DFT results

Compound	Space group	System	Functional	Remark	Mean electron mass [electron masses]	measured
ordered CuAl₀.₅Ga₀.₅O₂	No. 10	1/1 SL	TPSS	-	0.57	-
BeMgCdSSe2	Pmm2	1 + 1 superlattice	DFT-PBEsol	-	0.18	-
tetragonal BaO₂	No. 139	-	DFT-r2SCAN	-	0.57	-
MgPbP₂	No. 122	-	TASK	-	0.20	-
ordered In₀.₅Ga₀.₅P	No. 113	2/2 SL	DFT-PBEsol	doubtful	0.30	In0.5Ga0.5P (alloy, F-43m): electron mass 0.092 m_e (film, optically detected cyclotron resonance)
ScInN2	P-4m2	1 + 1 superlattice	DFT (LDA)	-	0.28	-
YBiIn₂O₆	No. 164	1/1 SL	DFT-r2SCAN	-	0.46	-
Mg2ZnCdSSe3	Cm	1 + 1 superlattice	DFT-PBEsol	-	0.14	-
ordered CaCd₀.₅Zn₀.₅S₂	No. 25	-	SOGGA	-	0.25	-
LaYAu₂O₄	No. 187	2/2 SL	DFT-r2SCAN	-	0.54	-
GdAsO₄	No. 141	-	DFT-r2SCAN	-	0.44	-
SnSeS	I212121	1 + 1 superlattice	DFT-HSE06	-	0.34	-